{"compound": "HfNi2Si2", "space_group": "I4/mmm", "method": "LAK", "DOS within ~0.2 eV of EF [states/eV per atom]": 0.496}
{"compound": "WGe₂", "space_group": "I4/mmm", "system": "(110) in-plane biaxial strain of +2.4%", "method": "DFT-r2SCAN", "DOS within ~0.2 eV of EF [states/eV per atom]": 0.260, "average Fermi velocity [10⁵ m/s]": 4.545, "elastic strain energy [meV per atom]": 23.73, "average in-plane stress (tensile positive) [GPa]": 9.819}
{"compound": "Sr₂AuGa", "space_group": "Amm2", "method": "DFT-HSE06", "DOS within ~0.2 eV of EF [states/eV per atom]": 0.673, "average Fermi velocity [10⁵ m/s]": 4.812, "G_VRH [GPa]": 10.93, "E_Hill [GPa]": 29.39, "VRH Poisson's ratio": 0.344, "isotropic aggregate VP [km s⁻¹]": 2.803}
{"compound": "MnCo₇", "space_group": "Fm-3m", "system": "pressure: 6 GPa", "method": "DFT-r2SCAN", "DOS within ~0.2 eV of EF [states/eV per atom]": 0.603, "spin polarization ratio near the Fermi energy [%]": -56.16, "maximum local spin moment [Bohr magnetons]": 3.317}
{"compound": "Ir5CuAl4", "space_group": "P4/mmm", "system": "-1% biaxial strain in the (001) plane", "method": "rMS-RPBEl", "DOS within ~0.2 eV of EF [states/eV per atom]": 0.286}
{"compound": "LaCuCoP2", "space_group": "I-4m2", "method": "DFT-HSE06", "DOS within ~0.2 eV of EF [states/eV per atom]": 0.251}
{"compound": "GdRu₂Si₂", "space_group": "I4/mmm", "method": "DFT-r2SCAN", "DOS within ~0.2 eV of EF [states/eV per atom]": 0.456, "spin polarization ratio near the Fermi energy [%]": -9.72, "maximum local spin moment [Bohr magnetons]": 7.098, "measured": "ordered moment = 6.98 μB (tetragonal ThCr2Si2-type, for Gd, 5 K, neutron powder diffraction)"}
{"compound": "Lu2WMo", "space_group": "P4mm", "system": "on the lattice of Sc2WMo", "method": "DFT-r2SCAN", "DOS within ~0.2 eV of EF [states/eV per atom]": 0.678, "average Fermi velocity [10⁵ m/s]": 3.956}
{"compound": "BaCoGa₆", "space_group": "P4/mmm", "system": "pressure: 15 GPa", "method": "MS-PBEl", "DOS within ~0.2 eV of EF [states/eV per atom]": 0.393}
{"compound": "TiAu₄", "space_group": "I4/m", "system": "[110] axis strained uniaxially by +1.5%", "method": "DFT-PBEsol", "DOS within ~0.2 eV of EF [states/eV per atom]": 0.639, "elastic strain energy [meV per atom]": 1.109, "axial stress under uniaxial loading (tensile positive) [GPa]": 1.526}
{"compound": "RuGe", "space_group": "P63/mmc", "system": "started as NiAs type", "method": "vdW-DF3-opt2", "DOS within ~0.2 eV of EF [states/eV per atom]": 0.572}
{"compound": "Mg₂LaSi₂", "space_group": "P4/mmm", "method": "DFT-HSE06", "DOS within ~0.2 eV of EF [states/eV per atom]": 0.244}
{"compound": "ScBN₂", "space_group": "C2/m", "system": "[100] axis strained uniaxially by +2%", "method": "DFT-PBEsol", "DOS within ~0.2 eV of EF [states/eV per atom]": 0.151, "elastic strain energy [meV per atom]": 3.990, "axial stress under uniaxial loading (tensile positive) [GPa]": 6.966}
{"compound": "Ni₃Co₃Ga₂", "space_group": "Pmmm", "system": "(001) in-plane biaxial strain of +3.6%", "method": "DFT-HSE06", "remark": "doubtful: it relaxed to a cell whose proportions differ from the given one's by over 8%", "DOS within ~0.2 eV of EF [states/eV per atom]": 0.289, "spin polarization ratio near the Fermi energy [%]": -11.95, "maximum local spin moment [Bohr magnetons]": 2.283, "average in-plane stress (tensile positive) [GPa]": -0.690}
{"compound": "Sc₄IrCo₃", "space_group": "P4/mmm", "method": "DFT-PBEsol", "remark": "doubtful: the average over energy may be far from the value at the Fermi level itself, and can even change the other way", "DOS within ~0.2 eV of EF [states/eV per atom]": 0.433}
{"compound": "Rh", "system": "uniaxial [110] strain of +2%, laterally clamped", "method": "LDA (VWN)", "DOS within ~0.2 eV of EF [states/eV per atom]": 1.376, "average Fermi velocity [10⁵ m/s]": 5.869}
{"compound": "Sr₂RhZnN", "space_group": "P4/mmm", "method": "PBEsol+SOC", "DOS within ~0.2 eV of EF [states/eV per atom]": 0.420}
{"compound": "ordered Ta₀.₂Nb₀.₈N", "space_group": "R-3m", "method": "DFT (LDA)", "DOS within ~0.2 eV of EF [states/eV per atom]": 0.474}
{"compound": "Nb2SSe3", "space_group": "P3m1", "method": "r2SCAN+D3(BJ)", "DOS within ~0.2 eV of EF [states/eV per atom]": 0.920, "G_VRH [GPa]": 22.99, "E_Hill [GPa]": 59.66, "elastic constant C11 [GPa]": 159.9, "elastic constant C12 [GPa]": 56.43, "elastic constant C13 [GPa]": 10.05}
{"compound": "Ta₂WS₂Se₄", "space_group": "P3m1", "method": "vdW-DF2", "DOS within ~0.2 eV of EF [states/eV per atom]": 0.608}
{"compound": "Ru₄NbC₃N₂", "space_group": "R-3m", "method": "DFT-r2SCAN", "DOS within ~0.2 eV of EF [states/eV per atom]": 0.689}
{"compound": "InMn₂Rh₃", "space_group": "P4/mmm", "system": "[001] axis strained uniaxially by +1.6%", "method": "EV93", "DOS within ~0.2 eV of EF [states/eV per atom]": 0.650, "spin polarization ratio near the Fermi energy [%]": 72.12, "maximum local spin moment [Bohr magnetons]": 3.535}
{"compound": "D022 Pd₃In", "system": "uniaxial [100] strain of +3%, laterally clamped", "method": "DFT-r2SCAN", "DOS within ~0.2 eV of EF [states/eV per atom]": 0.380, "average Fermi velocity [10⁵ m/s]": 6.869, "elastic strain energy [meV per atom]": 8.822, "axial stress under uniaxial loading (tensile positive) [GPa]": 5.695}
{"compound": "KAg₃S₂", "space_group": "R-3m", "method": "DFT-r2SCAN", "DOS within ~0.2 eV of EF [states/eV per atom]": 0.060}